Simulation summary

Formula	Space group	experiment	Functional	Result
Ga2Te5	No. 36	Ga2Te5 (I4/m): smallest direct gap 1.36 eV (film, optical absorption corrected for scattering)	HISS	calculated VBM–CBM gap 1.40 eV
Mg2Zn2TeSe3	No. 8	-	PBEsol	cell volume per atom 25.7 Å³/atom